Computed values

GGA-PBEsol run on Cu6NbWTe8 (P-4m2), neutral Te_i, simulation box of 32 atoms finished: near-Fermi-level density of states (DOS, window half-width ≈ 0.4 eV) = 0.324 states/eV per atom
GGA-PBEsol run on Fe11Si5 (Pm-3m), In_Si (site 3 of 3), site fraction 1/10 finished: energy of substitution = 3.05 eV
BEEF-vdW run on Zr8Au(100) slab (I4/mmm), 9.6 Å thick layer finished: workfunction = 3.59 eV
GGA-PBEsol run on FeNi2 (P-62m) finished: net magnetic moment μ = 1.28 Bohr magnetons per atom; vs measured: FeNi2 (alloy, Fm-3m): saturation moment per atom 1.444 μB (2 K, SQUID)
r²SCAN run on Mg2YPd5 (I4/mmm), Pb_Mg, site fraction 1/8 finished: near-Fermi-level density of states (DOS, window half-width ≈ 0.4 eV) = 0.317 states/eV per atom
optPBE-vdW run on La2Ni3Ga2 (P21/m), neutral Ni_Ga, simulation box of 28 atoms finished: near-Fermi-level density of states (DOS, window half-width ≈ 0.4 eV) = 0.698 states/eV per atom
HSE run on cubic BaZrO3 (Pm-3m), Br substituting for O, 1 in 24 (remark: doubtful) finished: net spin magnetic moment per cell = 1 μB
PET-OMAD-S+D3(BJ) (machine-learned potential) run on WSSe (Pm), sheet, 4 layers thick finished: cleavage energy = 0.95 J m-2
HISS run on MgScIr2Ga2, (11-20) film, ca. 9 Å thick, outermost gallium exchanged for germanium (remark: doubtful) finished: near-Fermi-level density of states (DOS, window half-width ≈ 0.2 eV) = 0.288 states/eV per atom
HSEsol run on ScTe2 (C2/m), In_Sc, site fraction 1/10 (remark: doubtful: the cells may differ in a second way, such as a distortion that only some of them made, so their differences needn't come from the stated change) finished: near-Fermi-level density of states (DOS, window half-width ≈ 0.4 eV) = 0.103 states/eV per atom
GGA-PBEsol run on CrMn2InN (Cmmm) finished: near-Fermi-level density of states (DOS, window half-width ≈ 0.4 eV) = 0.853 states/eV per atom, largest atomic spin magnetic moment = 1.874 μB
HSE run on CrGaAl2 (I4/mmm) finished: near-Fermi-level density of states (DOS, window half-width ≈ 0.4 eV) = 0.237 states/eV per atom, largest atomic spin magnetic moment = 3.464 μB
DFT-LDA run on Cr4N(010) slab (Fdd2), 4.6 Å thick layer (remark: doubtful) finished: net magnetic moment μ = 0.21 Bohr magnetons per atom
TASK run on Sc2Mo2C3(001) slab (C2/m), 15.5 Å thick layer finished: workfunction = 3.47 eV
GGA-PBEsol run on Na3Sr3P2Sb (P31m), S_P, site fraction 1/6 finished: calculated maximum gap around the Fermi energy = 0.884 eV, calculated highest occupied to lowest unoccupied eigenvalue gap = 0.000 eV
r²SCAN run on MoRh2Al(110) slab (P4/mmm), 4.0 Å thick layer finished: mean NN distance = 2.532 angstrom, film thickness measured between the outermost atomic centers = 2.159 angstrom, minimum interatomic distance = 2.523 angstrom